Simulation summary

[r²SCAN+D3(BJ)+SOC] ordered CdS0.5Te0.5 in Pmn21, at 0.5 gigapascals: volume = 29.1 Å3/atom
[PBEsol] CaWO4 in P2/c: volume = 12.7 Å3/atom [observed: CaWO4 (I41/a): volume = 13.04 Å³/atom (298 K, diffraction)]
[PBEsol] PbHg4Se2Te3 in I-4m2: volume = 34.2 Å3/atom
[HSE06] Hg2SnGeAs2P2 in C2: volume = 25.2 Å3/atom